vdW-DF2 run on Y2AlInO6 [Cm] finished: atomic volume = 13.7 Å3/atom
DFT (r2SCAN) run on Sr2PdPtAg2Ge4 [#21] finished: theoretical density = 7.931 g cm⁻³, average nearest-neighbour interatomic distance = 2.728 angstrom, lattice constant a = 6.296 angstrom, lattice parameter b = 10.34 angstrom, length of lattice vector c = 6.324 angstrom, average nearest-neighbor distance around Pd (CN = 4) = 2.615 angstrom
DFT-PBEsol run on Ra3Sr3S5O [#8] finished: longitudinal sound speed in the polycrystalline material = 3.356 km s⁻¹, vt (polycrystal) = 1.994 km s⁻¹, Debye temperature (elastic) = 215.0 K
DFT (r2SCAN) run on ScCuOTe [#129] finished: isotropic shear modulus μ (Hill approximation) = 35.30 GPa, E_VRH = 93.57 GPa, c11 = 180.7 GPa, c12 = 52.84 GPa, c13 = 50.57 GPa
N12 run on CaAg4Zn2 [#139] finished: formation energy from the elements = -0.13 eV/atom
LAK run on SrPdSb [#187], uniaxial strain ε = +2% along [1-100] finished: density of states within about 0.2 eV of the Fermi energy = 0.515 states/eV per atom, ⟨vF⟩ = 5.934 10⁵ m/s, E_strain = 2.884 meV atom⁻¹, axial stress under uniaxial loading (tensile positive) = 1.692 GPa
DFT (r2SCAN) run on W2Ti2CuAl3 [P4mm] finished: atomic volume = 15.1 Å3/atom
DFT (LDA) run on Pd3CoAg2 [P4/mmm] finished: magnetic moment per atom = 0.42 μB per atom
DFT (r2SCAN) run on Al2In2SnO8 [C2/m] finished: average nearest-neighbor distance around Al (CN = 4) = 1.785 angstrom
hybrid DFT (HSE06) run on MoNb2N3 [#8] (remark: doubtful: it includes the strain energy of another functional's geometry) finished: formation energy from the elements = -0.96 eV/atom
TM run on WFe4 [#139] finished: atomic volume = 12.1 Å3/atom
DFT-PBEsol run on Ti3CoIr2Al6 [#65], at 5 gigapascals (remark: without LO-TO splitting) finished: highest-frequency Γ mode without LO–TO splitting = 393 cm⁻¹
vdW-DF-cx run on CoI3 [#148], at 3 gigapascals finished: atomic volume = 27.1 Å3/atom
DFT-PBEsol run on Mg2SiO4 [#227], biaxial ε∥ = -3.6%, (001) plane finished: static relative permittivity = 7.7 [lab value: unstrained Mg2SiO4 (forsterite, Pnma): static permittivity 6.2 (298 K)]
RPA@r2SCAN run on ScTiP [#129] finished: formation energy from the elements = -1.17 eV/atom
MACE-MPA-0 (machine-learned potential) run on Nb4N4S3O [P1] finished: bulk elastic modulus = 102 GPa
PBEsol+DMFT run on VCrPt4 [Pmmm] finished: maximum long-time d-shell magnetic moment in the paramagnetic phase = 2.616 μB, maximum equal-time d-shell moment = 3.160 μB
DFT-PBEsol run on InGa2N3 [Imm2], -1% biaxial strain in the (100) plane finished: lattice constant a = 3.300 angstrom, lattice parameter b = 9.780 angstrom, length of lattice vector c = 4.622 angstrom, theoretical density = 6.597 g cm⁻³, average nearest-neighbour interatomic distance = 1.965 angstrom, shortest bond length from In to its first coordination sphere = 2.118 angstrom
DFT (r2SCAN) run on PdSi [#221] finished: atomic volume = 14.0 Å3/atom [lab value: PdSi (Pnma): volume 14.65 Å³/atom (diffraction)]
DFT (r2SCAN) run on Mg3Cd5S8 [#160] finished: formation energy from the elements = -1.14 eV/atom
DFT-PBEsol run on La2OSe2 [#72] finished: direction-averaged hole mass mh (harmonic mean) = 0.467 m₀, isotropic shear modulus μ (Hill approximation) = 28.99 GPa, E_VRH = 77.21 GPa, Hill-averaged Poisson ratio = 0.332, longitudinal sound speed in the polycrystalline material = 4.247 km s⁻¹
PBEsol+DMFT run on TiIrAl5 [#123] finished: maximum long-time d-shell magnetic moment in the paramagnetic phase = 0.165 μB, maximum equal-time d-shell moment = 1.661 μB, mass enhancement m*/m = 1.118
DFT-PBEsol run on HfTa2W3C6 [#99] finished: density of states within about 0.4 eV of the Fermi energy = 0.386 states/eV per atom, isotropic shear modulus μ (Hill approximation) = 202.0 GPa, E_VRH = 508.0 GPa, c11 = 618.7 GPa, c12 = 300.6 GPa, c13 = 125.9 GPa
hybrid DFT (HSE06) run on TiRhGe [#194] finished: atomic volume = 14.4 Å3/atom